Formula	Symmetry	System	Method	Remark	Result	experiment
TaPd<sub>2</sub>	#12	-	r2SCAN meta-GGA	-	volume 15.5 Å³ per atom	TaPd2 (Immm): volume = 15.36 Å³/atom (diffraction)
In<sub>2</sub>PAs	#156	-2.4% equibiaxial strain in (0001)	DFT (PBEsol)	without LO-TO splitting	highest zone-center phonon 330 cm⁻¹	-
ZnInGaGeN<sub>4</sub>	#6	-	PET-OMAD-S (machine-learned potential)	-	lowest optical phonon at the zone centre (negative if imaginary) 100.8 cm⁻¹	-
Pb3S2Se	I4/mmm	at 2 GPa	r2SCAN meta-GGA	without LO-TO splitting	highest zone-center phonon 193 cm⁻¹	-
SrMg<sub>2</sub>P<sub>2</sub>	#164	-	HSE06 hybrid DFT	-	computed band gap 2.14 eV	-
CdZn<sub>2</sub>Se<sub>2</sub>Te	#156	-	r2SCAN meta-GGA	-	hole mass (harmonic mean over directions) 0.223 m_e	-
Cu<sub>3</sub>AsS<sub>4</sub>	#215	-	SOGGA	without LO-TO splitting	highest zone-center phonon 335 cm⁻¹	-
Cs3AsS3	R3m	-	r2SCAN meta-GGA	-	density 3.790 g/cm³; mean distance to the nearest neighbour 2.767 Å; lattice constant a 11.06 Å; lattice constant c 7.073 Å; mean distance from the As site to its 3 nearest neighbours 2.253 Å	-
MgLa<sub>2</sub>Y	#119	-	r2SCAN meta-GGA	without LO-TO splitting	highest zone-center phonon 188 cm⁻¹	-
Zr4Pt3NiGe4	R3m	on the lattice of Ti4Pt3NiGe4	AM05	-	computed smallest direct gap 1.316 eV	-
TiPd<sub>2</sub>	#139	-2% [001] uniaxial strain	SOGGA11	-	lowest optical phonon at the zone centre (negative if imaginary) 125.1 cm⁻¹	-
BaLaNaS<sub>3</sub>	#63	-	BLYP	-	electron effective mass 0.62 electron masses	-
ZrNi<sub>2</sub>Si<sub>2</sub>	#139	lattice parameters set to TaNi<sub>2</sub>Si<sub>2</sub> values	DFT (PBEsol)	-	density of states within about 0.2 eV of the Fermi level 0.720 states/eV per atom	-
Au<sub>2</sub>CrO<sub>2</sub>	#164	-	r2SCAN meta-GGA	-	formation energy -1.24 eV per atom	-
Hf<sub>4</sub>CN<sub>3</sub>	#47	-	PET-OMat-S (machine-learned potential)	-	volume 11.9 Å³ per atom	-
ScBiO<sub>2</sub>I<sub>2</sub>	#99	-	HSE06+D3(BJ)	doubtful	hole mass (harmonic mean over directions) 0.511 m_e	-